According to DFT (PBEsol), rhombohedral zinc silicon nitride in R3m has a length of lattice vector a of 3.061 Å, a unit cell dimension c of 15.47 Å, a ρ_calc of 4.818 g/cm^3, a mean nearest-neighbour distance of 1.781 Å and a minimum interatomic distance of 1.658 Å. At the DFT (PBEsol) level, nitrogen-site germanium (site 2 of 4) in monoclinic YScAl4N6 in Cm (1/18 substitution) shows a length of lattice vector a of 5.742 Å, a unit cell dimension b of 9.979 Å, a unit cell dimension c of 5.207 Å, a ⟨d⟩ from the doped site to its 4 NNs of 2.390 Å and a lattice volume change on a per-atom basis of 3.996 %. At the DFT (r2SCAN) level, cadmium-site vanadium in tetragonal Cd2TeSe in P-4m2 (1/16 substitution) shows a length of lattice vector a of 4.498 Å, a unit cell dimension c of 6.261 Å, a ⟨d⟩ from the doped site to its 4 NNs of 2.649 Å and a lattice volume change on a per-atom basis of -0.881 %. At the DFT (PBEsol) level, Ni3Sn-type LaAl3 in P63/mmc shows a length of lattice vector a of 6.603 Å, a unit cell dimension c of 4.602 Å, a ρ_calc of 4.201 g/cm^3, a mean nearest-neighbour distance of 2.870 Å and a minimum interatomic distance of 2.761 Å. In the lab, LaAl3 (P63/mmc) shows a = 6.667, c = 4.616 Å (Ni3Sn type, X-ray powder diffraction) and a density of 4.12 g/cm³ (X-ray density). At the DFT (PBEsol) level, As substituting for Sb (next to 6 Cr) in Cr3NiSb4 in P-3m1 (25% As) shows a length of lattice vector a of 3.831 Å, a unit cell dimension c of 11.16 Å, a ⟨d⟩ from the doped site to its 6 NNs of 2.571 Å and a lattice volume change on a per-atom basis of -5.245 %. At the DFT (r2SCAN) level, sulfur-site antimony (3-fold site) in trigonal Ge3C2S2 in P3 (1/8 substitution) shows a length of lattice vector a of 9.909 Å, a unit cell dimension c of 3.295 Å, a ⟨d⟩ from the doped site to its 3 NNs of 2.561 Å and a lattice volume change on a per-atom basis of 2.626 %. According to DFT (PBEsol), rhombohedral yttrium oxyfluoride has a length of lattice vector a of 3.773 Å, a unit cell dimension c of 18.81 Å, a ρ_calc of 5.322 g/cm^3, a mean nearest-neighbour distance of 2.304 Å and a minimum interatomic distance of 2.248 Å. Experiment gives it a = 3.82, c = 18.97 Å and a density of 5.23 g/cm³ (rhombohedral, powder, X-ray density, X-ray diffraction). According to DFT (PBEsol), orthorhombic MoMn in Cmmm has a length of lattice vector a of 3.070 Å, a unit cell dimension b of 4.227 Å, a unit cell dimension c of 4.077 Å, a ρ_calc of 9.469 g/cm^3, a mean nearest-neighbour distance of 2.552 Å and a minimum interatomic distance of 2.552 Å. At the DFT (PBEsol) level, BaSrSbVO6 in F-43m shows a length of lattice vector a of 8.000 Å. At the DFT (PBEsol) level, monoclinic Ge5Si11 in Pm shows a length of lattice vector a of 6.756 Å, a unit cell dimension b of 3.900 Å and a unit cell dimension c of 12.91 Å. At the DFT (LDA) level, MnMoO4 in P2/c (remark: not the ground state) shows a length of lattice vector a of 4.458 Å, a unit cell dimension b of 5.407 Å and a unit cell dimension c of 4.743 Å. At the PBE+D3(BJ) level, CdZnBr4 in P-1 shows a length of lattice vector a of 3.861 Å, a unit cell dimension b of 6.632 Å, a unit cell dimension c of 6.750 Å, a ρ_calc of 5.079 g/cm^3, a mean nearest-neighbour distance of 2.667 Å and a mean bond length at the Cd site for 6-fold coordination of 2.777 Å. According to DFT (PBE), molybdenum-site chromium (site 3 of 3) in monoclinic W2Mo5 in C2/m (1/20 substitution) has a length of lattice vector a of 9.449 Å, a unit cell dimension b of 4.474 Å, a unit cell dimension c of 5.246 Å, a ⟨d⟩ from the doped site to its 8 NNs of 2.714 Å and a lattice volume change on a per-atom basis of -0.809 %. According to DFT (PBEsol), C substituting for N (site 1 of 2) in β-Ge3N4 in P63/m (1 in 16) has a length of lattice vector a of 8.064 Å, a unit cell dimension c of 3.098 Å, a ⟨d⟩ from the doped site to its 3 NNs of 1.889 Å and a lattice volume change on a per-atom basis of 1.079 %. According to DFT (r2SCAN), trigonal SnPb2Si3Ge6 in P31m has a length of lattice vector a of 7.199 Å and a unit cell dimension c of 6.888 Å. According to DFT (PBE), karrooite (magnesium dititanate) in Cmcm has a length of lattice vector a of 3.758 Å, a unit cell dimension b of 9.821 Å, a unit cell dimension c of 10.12 Å, a ρ_calc of 3.558 g/cm^3, a mean nearest-neighbour distance of 1.902 Å and a minimum interatomic distance of 1.816 Å. When MgTi2O5 (Cmcm) is measured, a = 3.739, b = 9.719, c = 10.016 Å (powder XRD, on the paper's own axes) and the density is 3.58 g/cm³. According to DFT (PBEsol), cubic copper tantalum selenide in P-43m has a length of lattice vector a of 5.594 Å. In experiments on Cu3TaSe4 (P-43m), a = 5.66 Å (powder, X-ray diffraction). According to DFT (PBE), P substituting for O in hexagonal LiO in P63/mmc (1 in 16) has a length of lattice vector a of 3.233 Å, a unit cell dimension c of 7.900 Å, an average distance from the dopant site to its nearest neighbor of 1.686 Å and a lattice volume change on a per-atom basis of 7.754 %. According to DFT (PBEsol), Zr substituting for Ti in TiTaC2 in R-3m (1 in 7) has a length of lattice vector a of 3.115 Å, a unit cell dimension c of 15.24 Å, a ⟨d⟩ from the doped site to its 6 NNs of 2.247 Å and a lattice volume change on a per-atom basis of 1.958 %. At the DFT (PBEsol) level, zirconium-site hafnium in cubic ZrCo2 in Fd-3m (doped with 12.5% hafnium) shows a length of lattice vector a of 6.793 Å, a ⟨d⟩ from the doped site to its 16 NNs of 2.840 Å and a lattice volume change on a per-atom basis of -0.229 %. According to DFT (PBE), theta-Al2Cu has a length of lattice vector a of 6.053 Å, a unit cell dimension c of 4.884 Å, a ρ_calc of 4.361 g/cm^3, a mean nearest-neighbour distance of 2.538 Å and a minimum interatomic distance of 2.442 Å. In the lab, it shows a = 6.062, c = 4.89 Å (tetragonal) and a density of 4.36 g/cm³ (θ). At the DFT (PBEsol) level, Si6ON7 in Pm (middle pair) shows a length of lattice vector a of 7.903 Å, a unit cell dimension b of 5.771 Å, a unit cell dimension c of 7.552 Å and a minimum O–O separation of 3.595 Å. At the PBE+D3(BJ) level, hexagonal ReSTe in P63mc shows a length of lattice vector a of 3.236 Å, a unit cell dimension c of 13.12 Å, a ρ_calc of 9.651 g/cm^3, a mean nearest-neighbour distance of 2.500 Å and a mean interlayer distance of 6.561 Å. According to DFT (r2SCAN), YAlN2 in R-3m has a length of lattice vector a of 3.201 Å and a unit cell dimension c of 15.42 Å. According to DFT (PBEsol), triclinic Ru3Ga4 in P-1 (at a (100) biaxial strain of -0.5%) has a length of lattice vector a of 4.047 Å, a unit cell dimension b of 5.072 Å and a unit cell dimension c of 6.190 Å. At the DFT (PBE) level, germanium-site antimony in orthorhombic HfGe2TiO8 in Cmmm (1/4 substitution) shows a length of lattice vector a of 6.571 Å, a unit cell dimension b of 6.659 Å, a unit cell dimension c of 6.082 Å, a ⟨d⟩ from the doped site to its 6 NNs of 2.044 Å and a lattice volume change on a per-atom basis of 3.760 %. At the r2SCAN+rVV10 level, tellurium-site antimony (site 4 of 4) in trigonal Sc4GeTe7 in P-3m1 (1/21 substitution) shows a length of lattice vector a of 4.150 Å, a unit cell dimension c of 23.64 Å, a ⟨d⟩ from the doped site to its 6 NNs of 2.981 Å and a lattice volume change on a per-atom basis of -0.751 %. According to PBE+D3(BJ), Mo3ReS8 in Pm has a length of lattice vector a of 6.259 Å, a unit cell dimension b of 3.134 Å, a unit cell dimension c of 10.86 Å, a ρ_calc of 5.948 g/cm^3, a mean nearest-neighbour distance of 2.393 Å and a conventional unit-cell parameter β of 106.7 °. At the DFT (r2SCAN) level, monoclinic PbSb2O3S3 in Cm shows a length of lattice vector a of 5.887 Å, a unit cell dimension b of 9.908 Å, a unit cell dimension c of 5.886 Å, a ρ_calc of 5.757 g/cm^3, a mean nearest-neighbour distance of 2.211 Å and a mean bond length at the Sb site for 3-fold coordination of 2.042 Å. At the DFT (PBEsol) level, a 2D sheet of antimony sulfide shows a length of lattice vector a of 3.776 Å, a unit cell dimension b of 13.94 Å, a mean nearest-neighbour distance of 2.496 Å, a geometric thickness (center to center of the outermost atoms) of 6.551 Å and an average S nearest-neighbor distance of 2.501 Å. At the DFT (r2SCAN) level, tetragonal LaScTa2O8 in I-4 shows a length of lattice vector a of 5.223 Å, a unit cell dimension c of 11.00 Å, a ρ_calc of 7.452 g/cm^3, a mean nearest-neighbour distance of 1.962 Å and a mean bond length at the Ta site for 4-fold coordination of 1.884 Å. At the DFT (PBE) level, aluminum-site silicon in monoclinic Mn2AlAs in P21 (doped with 25% silicon) shows a length of lattice vector a of 4.702 Å, a unit cell dimension b of 4.703 Å, a unit cell dimension c of 4.767 Å, a ⟨d⟩ from the doped site to its 13 NNs of 2.694 Å and a lattice volume change on a per-atom basis of -1.621 %.